DFT results

Q: What does DFT (r2SCAN) give for monoclinic Ag$_{8}$Sn$_{3}$ (space group C2/m)?
A: The mean Ag Bader volume is 18.4 Å^3 and the mean Sn Bader volume is 21.1 Å^3.

Q: What does DFT (r2SCAN) give for monoclinic FeNi (space group C2/m)?
A: The magnetization M is 1.75 Bohr magnetons per atom.
Experimentally, Fe0.5Ni0.5 (alloy, Fm-3m) has a saturation moment per atom of 1.69 μB (experimental value quoted from Swartzendruber et al.).